Nd3Ni13B2 (space group P6/mmm) by vdW-DF2 → a-axis length 5.173 Å, lattice constant c 11.210 Å; vs expt.: a = 5.005, c = 10.904 Å (diffraction)
SrFe12O19 (space group P63/mmc) by revPBE+D3 (remark: D3 may have made this false; the same as without the splitting, since it is a metal in revPBE+D3) → frequency of the highest optical mode at Γ with LO–TO splitting 617 cm⁻¹
CdP4 (space group P21/c) by rev-vdW-DF2 → calculated smallest direct gap 0.48 eV; vs expt.: band gap 1.15 eV (monoclinic, polycrystal, thermal gap from electrical measurements, resistivity and Hall constant)
Cs2NaBiCl6 (space group Fm-3m) by revPBE+D3 → mean atomic volume 32.9 Å³ per atom; vs expt.: volume 31.87 Å³/atom (298 K, diffraction)
Ti3GeC2 (space group P63/mmc) by r2SCANh → bulk modulus K 193 GPa; vs expt.: bulk modulus 197 GPa (powder, diamond-anvil X-ray diffraction)
cadmium(II) telluride by vdW-DF3-opt2 → mean atomic volume 35.0 Å³ per atom; vs expt.: volume 34.01 Å³/atom (diffraction)
PrRu4P12 (space group Im-3) by revPBE+D3 → a-axis length 7.969 Å; vs expt.: a = 8.052 Å (filled skutterudite)
chalcopyrite CdSiAs2 (space group I-42d) by revPBE+D3 → ε(0) 15.0
ottemannite ditin trisulfide by optB86b-vdW → enthalpy of formation -0.49 eV atom⁻¹; vs expt.: formation enthalpy -63 kcal/mol, or -0.546 eV/atom (298 K)
roquesite (copper indium disulfide) by revTPSS (remark: without LO-TO splitting) → highest phonon wavenumber at q = 0 (without LO–TO splitting) 310 cm⁻¹; vs expt.: highest zone-centre phonon 328 cm⁻¹ (infrared spectroscopy)
Pd2Al (space group Pnma) by r2SCAN+rVV10 → mean atomic volume 14.2 Å³ per atom
Lu5Ge3 (space group P63/mcm) by BLYP → mean atomic volume 24.1 Å³ per atom
ZnAs (space group Pbca) by r2SCAN+rVV10 → mean atomic volume 19.1 Å³ per atom; vs expt.: volume 19.49 Å³/atom (300 K, diffraction)
zinc aluminate spinel by DFT-r2SCAN → a-axis length 8.079 Å; vs expt.: a = 8.086 Å (spinel, X-ray diffraction)
dipotassium sulfate (space group Pnma) by r2SCAN0 → calculated smallest direct gap 8.63 eV
gallium chloride (space group C2/m) by r2SCAN+D3 → enthalpy of formation -1.35 eV atom⁻¹; vs expt.: formation enthalpy -525 kJ/mol (298 K, thermochemical tables)
anatase TiO2 (space group I41/amd) by r2SCAN0 (remark: the highest polar mode's) → ν_TO(Γ) 443 cm⁻¹
NbFeSb (space group F-43m) by DFT (LDA) → longitudinal wave velocity v_l 5.91 km s⁻¹, transverse elastic wave velocity 3.17 km s⁻¹, Debye temperature θ_D 410 K; vs expt.: Debye temperature 375 K (polycrystal, calorimetric, C/T vs T² fit below 11 K)
RbBO2 (space group R-3c) by rVV10 → enthalpy of formation -2.40 eV atom⁻¹; vs expt.: formation enthalpy -971 kJ/mol (298 K)
sulvanite (Cu3VS4) by r2SCAN, harmonic → frequency of the highest optical mode at Γ with LO–TO splitting 460 cm⁻¹
titanium(IV) bromide (space group Pa-3) by rev-vdW-DF2 → mean atomic volume 34.5 Å³ per atom; vs expt.: volume 35.67 Å³/atom (diffraction)
Pd2MnSn (space group Fm-3m) by OFR2 → mean atomic volume 15.9 Å³ per atom; vs expt.: volume 16.25 Å³/atom (diffraction)
cadmium metasilicate (space group P21/c) by r2SCAN+D3 → mean atomic volume 12.6 Å³ per atom; vs expt.: volume 12.62 Å³/atom (293 K, diffraction)
alpha-aluminum(III) oxide (space group R-3c) by revPBE+D3 → ε(0) 10.3; vs expt.: static permittivity 10 (corundum, microwave ceramic)